Al₃GaAs₃P with a thickness of 1.05 µm and a doping concentration of 1 × 10¹⁵ cm⁻³
functional: band-to-band tunnelling in the simulated diode, from HSE06-matched PBE bands
remark: an upper limit
log10 of the tunnelling current at breakdown: -20 A/cm²

(001)-oriented PdGeP surface (Pbca)
functional: r2SCAN+rVV10
work function: 4.52 eV

tetragonal YOF (P4/nmm)
functional: r2SCAN meta-GGA
energy of formation: -4.19 eV per atom
experiment: YOF (R-3m): formation enthalpy = -1235 kJ/mol (powder, 298 K, oxide melt drop solution calorimetry)

BaAgSF (Cmme)
functional: r2SCAN meta-GGA
energy of formation: -2.28 eV per atom

Ba₂Pt (Fm3̄m)
functional: r2SCAN+rVV10
net moment: 0.00 μB per atom

InGa(BO3)2 (P312)
functional: r2SCAN+rVV10
density-of-states mass of the electrons: 0.36 mₑ
electron mass in the lightest direction: 0.30 mₑ
electron mass in the heaviest direction: 0.41 mₑ
electrons' distance to the next band at their edge: 0.56 eV
density-of-states mass of the holes: 2.94 mₑ
hole mass in the lightest direction: 1.47 mₑ

BaYb₃Si₅ (Cmcm)
functional: r2SCAN+rVV10
energy of formation: -0.62 eV per atom

PbOF (P-4m2), (001) surface
functional: r2SCAN meta-GGA
ionization potential: 5.56 eV

RuRh₂Ge₂ (P3̄m1)
functional: r2SCAN meta-GGA
volume: 15.0 Å³ per atom

(110)-oriented WGe₂ surface (I4/mmm)
functional: r2SCAN+rVV10
surface energy: 2.16 J/m²

L12 La₃In (Pm3̄m)
functional: r2SCAN+rVV10
density: 6.90 g/cm³
cohesive energy: 4.23 eV/atom
states at Fermi level: 1.314 per eV per atom

C54 TiSi₂, Hᵢ defect
functional: r2SCAN meta-GGA
binding energy of one added H atom: -0.56 eV
volume that one added H atom takes up: 2.2 Å³
change of the cell's net moment with one H atom added: 0.00 μB

Hf₂Bi (I4/mmm)
functional: r2SCAN+rVV10
net moment: 0.00 μB per atom

KLiSi₂O₅ (P2₁)
functional: r2SCAN meta-GGA
net moment: 0.00 μB per atom

Pd₂Pt₂Se (Cmcm)
functional: r2SCAN meta-GGA
density: 12.77 g/cm³
energy above competing phases: 69 meV/atom
cohesive energy: 4.54 eV/atom
states at Fermi level: 0.99 per eV per atom

AgGeI₃ (P3m1)
functional: HSE06 hybrid DFT
computed least direct gap: 1.23 eV

GdFeBr (P3̄m1)
functional: r2SCAN+rVV10
exfoliation energy: 14.7 meV/Å²

Y₃Ir₂PtSn₃ (P6̄2m)
functional: r2SCAN meta-GGA
density: 10.44 g/cm³
cohesive energy: 5.66 eV/atom
states at Fermi level: 0.445 per eV per atom

CeFe2Si2 (I4/mmm), no spin
functional: r2SCAN meta-GGA
density: 6.78 g/cm³
cohesive energy: 4.99 eV/atom
states at Fermi level: 0.979 per eV per atom

PaON (P4/nmm)
functional: r2SCAN+D4
net moment: 0.00 μB per atom

Pt3Bi4Te2 (P31m)
functional: rev-vdW-DF2
exfoliation energy: 45.9 meV/Å²

RaYS₂ (R3̄m)
functional: r2SCAN meta-GGA
computed band gap: 0.00 eV

H₂N-Si-Si-F surface dimer (ε = +1.5%)
functional: VASP (PBE, initial state)
N 1s shift: -0.29 eV

CaScO(BO₃) (Pnma)
functional: r2SCAN meta-GGA
net moment: 0.00 μB per atom

Na3InCl6 (P21/c)
functional: r2SCAN+rVV10
volume: 23.2 Å³ per atom

Si: the Si(001) surface with 2 C and 1 O added, structure bef5a0
functional: our DFT code (PBEsol)
energy from the start: -1.65 eV

Sm6Cu16Al7 (Cm)
functional: r2SCAN meta-GGA
density: 7.34 g/cm³
energy above competing phases: 31 meV/atom
states at Fermi level: 0.49 per eV per atom

NiPtAs (P4/nmm)
functional: r2SCAN meta-GGA
density: 12.79 g/cm³
cohesive energy: 4.56 eV/atom
states at Fermi level: 0.791 per eV per atom

Cs3LaAsO3(AsO4) (P3m1)
functional: r2SCAN meta-GGA
computed least direct gap: 4.59 eV

hexagonal Nb₅Ge₃, Heᵢ defect
functional: r2SCAN meta-GGA
binding energy of one added He atom: -1.90 eV
volume that one added He atom takes up: 3.7 Å³
change of the cell's net moment with one He atom added: 0.00 μB

SrGeN2 (I-42d)
functional: the study of doping limits (r2SCAN, against HSE06's band edges)
p-type doping limit above the valence-band top: 0.47 eV
n-type doping limit below the conduction-band bottom: 1.44 eV
higher doping limit: 1.44 eV

CaRu6SiP3 (P-6m2)
functional: r2SCAN meta-GGA
density: 8.25 g/cm³
energy above competing phases: 39 meV/atom
cohesive energy: 5.66 eV/atom
states at Fermi level: 0.52 per eV per atom